With r2SCAN, we obtain for rhombohedral LaAlO3 (space group R-3c) (-1.2% uniaxial strain along [1-100]) (remark: without LO-TO splitting) a highest zone-center phonon frequency of 772 cm-1. In the lab, MgO2 (Pa-3) shows an optical gap of 4.41 eV (nanostructure, UV-Vis absorption). Calculations on MgO2 (space group Pa-3) (-3% biaxial strain in the (001) plane, other dimensions held) with TASK yield a calculated smallest direct gap of 5.498 eV. With r2SCAN, we obtain for Hf4NiGa (space group I422) a resistivity from phonons at 300 K (in the basal plane) of 190.1 μΩ cm, a resistivity from phonons at 300 K (along c) of 49.28 μΩ cm, an electron-phonon coupling constant λ of 0.871 and an electrons' mean free path at 300 K of 1.796 nm. Calculations on rocksalt SnAs (at 3 GPa) with PET-OMAD-S (machine-learned potential) yield a shear modulus (Hill average) of 31.61 GPa, a Young's modulus (Hill average) of 84.09 GPa, an elastic constant C11 of 163.2 GPa, an elastic constant C12 of 42.23 GPa, an elastic constant C44 of 19.83 GPa and a Poisson's ratio (Hill average) of 0.330. Calculations on Mg2ZnO3 (space group I4/mmm) with r2SCAN yield a volume of 9.4 Å³/atom. With r2SCAN, we obtain for ScPS2Se2 (space group C2) a mean distance from the Sc site to its 4 nearest neighbours of 2.622 Å. Calculations on SrPdF6 (space group R-3) with PET-MAD-S 1.6+D3(BJ) (machine-learned potential) (remark: without LO-TO splitting) yield a highest zone-center phonon frequency of 591 cm-1. Calculations on BaAs (space group P-6m2) with r2SCAN yield a density of 4.825 g/cm³, a mean distance to the nearest neighbour of 2.997 Å, a lattice constant a of 5.174 Å, a lattice constant c of 6.300 Å and a mean distance from the As site to its first shell of neighbours of 2.607 Å. Calculations on Na2NiZnO4 (space group P2/m) (+2.4% uniaxial strain along [100]) with r2SCAN yield a volume of 10.2 Å³/atom. In experiments on unstrained PbS0.5Se0.5 (alloy, Fm-3m), the band gap is 0.33 eV (300 K). With HSE06, we obtain for Pb2SSe (space group C2/m) (-2% biaxial strain in the (001) plane) a calculated smallest direct gap of 0.716 eV. With HSE06, we obtain for Hg2MgSe2Te (space group Immm) a formation energy of -0.42 eV/atom. Calculations on RhPS (space group P2_13) (on the lattice of RhPSe) with HSE06 yield a calculated band gap of 1.99 eV. With AM05, we obtain for Cs3Ag2Cl2Br3 (space group I4/mmm) (-1% uniaxial strain along [110]) a calculated smallest direct gap of 2.465 eV. Calculations on CsKLi2ZrTe4 (space group P2) with HSE06 yield a lowest optical phonon at the zone centre (negative if imaginary) of 23.50 cm⁻¹. Calculations on InNbO4 (space group P2/c) with DD-r2SCANH yield a calculated band gap of 5.55 eV. With rVV10, we obtain for MnPtO4 (space group P-1) (remark: doubtful) a mean electron effective mass of 1.36 m_e.